* rhombohedral As$_3$GaIn$_4$Sb$_2$ (No. 160), +1.5% biaxial strain in the (11-20) plane: PET-OMAD-S (machine-learned potential) volume 30.2 Å³/atom
* tetragonal CuHfSi$_2$ (No. 129): r2SCAN+SOC volume 15.0 Å³/atom
* rhombohedral CoH$_6$Y (No. 166): rVV10 elastic Debye temperature 583.9 K
* orthorhombic BaSe$_3$ (No. 63): hybrid DFT (HSE06) calculated band gap 1.09 eV; vs experiment: BaSe3 (P-421m): band gap = 1.6 eV (powder, optical absorption edge)